Crystal & Space group & System & Theory & Result & experimental value \\
\hline
ordered Mo0.4W0.6N & P-6m2, #187 & - & PBE & density 13.09 g/cm³; mean distance to the nearest neighbour 2.182 Å; lattice constant a 2.870 Å; lattice constant c 14.46 Å; mean distance from the Mo site to its 6 nearest neighbours 2.212 Å & - \\
L11 CuPt & R-3m, #166 & +0.5% (0001) biaxial strain & r2SCAN & volume 13.7 Å³ per atom & - \\
ordered Ga2.5Al0.5N2P & P3m1, #156 & -1.5% (0001) biaxial strain & PET-MAD-S 1.6 (machine-learned potential) & volume 13.5 Å³ per atom & - \\
V6Ti2NaO13 & P1, #1 & - & PBE+U & net magnetic moment 0.41 μB per atom & - \\
ordered EuS0.5Te0.5 & P4/mmm, #123 & +1% [001] uniaxial strain & MACE-MPA-0 (machine-learned potential) & volume 30.7 Å³ per atom & - \\
AlInO3 & P63/mmc, #194 & +1% (0001) biaxial strain & GW (G0W0 from PBE) & calculated smallest direct gap 4.296 eV & - \\
ordered CdS0.5Se0.5 & R3m, #160 & +2% (0001) biaxial strain & PBEsol & calculated band gap 0.61 eV & - \\
In2AlP2Bi & P3m1, #156 & - & PBE & density 5.158 g/cm³; mean distance to the nearest neighbour 2.553 Å; lattice constant a 4.251 Å; lattice constant c 10.86 Å; mean distance from the Bi site to its 4 nearest neighbours 2.878 Å & - \\
ordered Sn0.5Ge1.5Pb & I-4m2, #119 & - & PBE & density of states within about 0.2 eV of the Fermi level 0.129 states/eV per atom; shear modulus (Hill average) 21.49 GPa; Young's modulus (Hill average) 54.37 GPa; elastic constant C11 71.09 GPa; elastic constant C12 16.35 GPa; elastic constant C13 28.60 GPa & - \\
FeLi2O3 & Cmc21, #36 & - & PBE & largest spin moment on one atom 2.707 μB & - \\
ordered WS0.5Se1.5 & P-6m2, #187 & - & LDA & volume 18.8 Å³ per atom & - \\
TiBaO3 & Pm, #6 & +1.5% (001) biaxial strain & PBEsol & volume 13.0 Å³ per atom & unstrained TiBaO3 (R3m): volume = 12.84 Å³/atom (diffraction) \\